{"formula": "Cr2SnF8", "sg": "No. 2", "xc": "hybrid DFT (HSE06)", "theoretical minimum vertical gap between the valence and conduction bands [eV]": 3.93}
{"formula": "CaCuP", "sg": "No. 194", "xc": "hybrid DFT (HSE06)", "theoretical minimum vertical gap between the valence and conduction bands [eV]": 1.35}
{"formula": "Mo2SeS3", "sg": "Pnma", "xc": "hybrid DFT (HSE06)", "theoretical minimum vertical gap between the valence and conduction bands [eV]": 1.94, "theoretical Eg^SOC [eV]": 1.53, "experimental value": "Mo2SeS3 (alloy, P63/mmc): optical gap = 1.79 eV (1 layer, photoluminescence)"}
{"formula": "lead metasilicate", "sg": "No. 15", "xc": "hybrid DFT (HSE06)", "theoretical minimum vertical gap between the valence and conduction bands [eV]": 4.42, "theoretical Eg^SOC [eV]": 4.04}